DFT results

tetragonal Na3LiGa4Te8 (#81) | r2SCAN+rVV10 | volume 32.4 Å3/atom
monoclinic Ac2FePdO6 (#12) | HSE06 | calculated bandgap energy 1.18 eV
double perovskite Ba2YTaO6 (#225) | r2SCAN+rVV10 (remark: without LO-TO splitting) | highest phonon wavenumber at q = 0 (without LO–TO splitting) 835 cm-1
orthorhombic NaBeH3 (#63) | r2SCAN | net spin moment 0.00 μB per atom
rhombohedral CaTiO3 (#161) | r2SCAN | εs 53.9; vs experiment: CaTiO3 (Pnma): static permittivity 165 (293 K, approximate value)
rhombohedral MgZnSn2O6 (#146) | HSE06 | net spin moment 0.00 μB per atom
Sn2GeBr6 (R-3m) | r2SCAN | clamped-ion dielectric permittivity ε(∞) 5.23
ThCr2Si2-type LaCo2Si2 (#139) | r2SCAN | volume 16.2 Å3/atom; vs experiment: volume 16.27 Å³/atom (diffraction)